Computed values

orthorhombic RuCu2Al6 intermetallic (Cmcm, #63) / PET-MAD-S 1.6 (machine-learned potential) / ΔHf: -0.25 eV/atom
orthorhombic Li4MoFe3P4 (lithium molybdenum iron phosphide) (Amm2, #38), -3% biaxial strain in the (100) plane / GGA-PBE / longest center-to-vertex distance in the P coordination polyhedron: 2.808 Å / lattice strain perpendicular to the (100) planes: 2.170 %
orthorhombic CaZrRh2In10 intermetallic (Pmmm, #47), -1.2% uniaxial strain along [001] / PET-MAD-S 1.6 (machine-learned potential) / mean atomic volume: 22.2 Å^3/atom
KNbO3 (Amm2) / GW (G0W0 from LDA) / calculated band-gap energy: 3.37 eV
YGaN2 (R-3m) / GGA-PBEsol / average electron effective mass: 0.40 m_e
trigonal WGeSi2O8 (P3, #143) / GGA-PBE (remark: doubtful) / density of states N(E) averaged over approximately EF ± 0.4 eV: 0.465 states/eV per atom
Mn3CuZn4 (Im-3m), -2% biaxial strain in the (111) plane / GGA-PBE / magnetic moment: 0.00 μB/atom
tetragonal CdAuSb (cadmium gold antimonide) (P4/nmm, #129), at 4 GPa / DFT-LDA / dilatation ΔV/V: -4.676 %
rhombohedral NbReS2Se2 (R3m, #160), +3% biaxial strain in the (0001) plane / GGA-PBE (remark: doubtful: the average over energy may be far from the value at the Fermi level itself, and can even change the other way) / density of states N(E) averaged over approximately EF ± 0.2 eV: 0.656 states/eV per atom
rhombohedral GaInPSb (R3m, #160), +1.6% uniaxial strain along [0001] / HSE / calculated minimum direct band gap: 0.672 eV
orthorhombic Mn2ZrWO8 (manganese zirconium tungsten oxide) (Amm2, #38) / HSE / largest single-site spin moment (m_max): 3.184 μB
spinel Y2CdS4 (Fd-3m), at 1.5 GPa / GGA-PBEsol / calculated band-gap energy: 0.95 eV
CuAu-ordered Ga2PAs / GGA-PBEsol / average electron effective mass: 0.07 m_e
rhombohedral SnZrO3 (tin zirconium oxide) (R3m, #160), +1% biaxial strain in the (0001) plane, other dimensions held / PBE+D3(BJ)-ATM / strain energy Es: 3.006 meV per atom / mean in-plane stress σ∥ (positive = tensile): 3.202 GPa
rhombohedral Cd2NF (R-3m, #166), +1% uniaxial strain along [0001] / WC / mean atomic volume: 14.4 Å^3/atom
hexagonal Ti6BSi2 (P-62m, #189), +1.6% biaxial strain in the (0001) plane, other dimensions held / r²SCAN / density of states N(E) averaged over approximately EF ± 0.2 eV: 0.570 states/eV per atom / strain energy Es: 8.815 meV per atom / mean in-plane stress σ∥ (positive = tensile): 5.860 GPa
monoclinic Zr2WMoN4 (zirconium tungsten molybdenum nitride) (Cm, #8) / LAK (remark: doubtful: it includes the strain energy of another functional's geometry) / ΔHf: -0.86 eV/atom
cubic FeCo3 intermetallic (Pm-3m, #221) / MACE-MPA-0 (machine-learned potential) / energy per atom referenced to the Pmm2 structure: 2.23 meV per atom
rhombohedral Hg7S5Se2 (R3m, #160) / Stillinger-Weber (force field) / c44: 20.22 GPa
monoclinic GeSi5N8 (Pm, #6), +3% biaxial strain in the (001) plane / GFN1-xTB (tight binding) / calculated minimum direct band gap: 3.730 eV
orthorhombic HZO (Pmmn, #59), +1% biaxial strain in the (001) plane / vdW-DF-cx / average electron effective mass: 0.88 m_e
cubic perovskite PbSnO3 (Pm-3m) / GW (G0W0 from LDA) / calculated minimum direct band gap: 4.151 eV; vs experiment: PbSnO3 (Fd-3m): band gap 2.8 eV (powder, UV-vis diffuse reflectance)
KSbSe2 (P2/c), -4.5% biaxial strain in the (100) plane, other dimensions held / GGA-PBE / calculated minimum direct band gap: 1.012 eV
tetragonal Hg2GeSe4 (I-4, #82) / RPBE / ΔHf: -0.32 eV/atom
rhombohedral Bi3InS3Se3 (R3m, #160) / PET-MAD-S 1.6+D3(BJ) (machine-learned potential) (remark: without LO-TO splitting) / highest Γ-point phonon frequency: 263 cm⁻¹
MoSTe, freestanding sheet, +3% biaxial strain in its plane / DFT-LDA (remark: doubtful) / E_vac − E_CBM: 3.91 eV
orthorhombic SrTiPt2Ga2 intermetallic (Imm2, #44) / GGA-PBE / longest center-to-vertex distance in the Sr coordination polyhedron: 3.858 Å
rhombohedral Cd7S2Se5 (R-3m, #166) / MACE-MPA-0 (machine-learned potential) / K0: 61 GPa
Mg4As2S (P4/mmm) / PET-OMat-S (machine-learned potential) (remark: without LO-TO splitting) / highest Γ-point phonon frequency: 316 cm⁻¹
cubic hafnium dihydride / SevenNet-l3i5 (machine-learned potential) / ΔHf: -0.46 eV/atom; vs experiment: HfH2 (I4/mmm): formation enthalpy -133 kJ/mol (298 K)
orthorhombic In2GaAsSb2 (Pmn21, #31) / GGA-PBEsol / a-axis lattice constant: 4.417 Å / b-axis lattice constant: 13.26 Å / unit-cell edge length c: 6.221 Å / volumetric mass density: 5.630 g/cc / mean nearest-neighbour distance: 2.613 Å / shortest As–neighbor distance in the first coordination shell: 2.458 Å
PtAs2 (Pa-3) / HSE06+D3(BJ)-ATM / calculated band-gap energy: 0.73 eV; vs experiment: band gap 0.5 eV (polycrystal, thermal gap, approximate, sintered sample, resistivity vs temperature)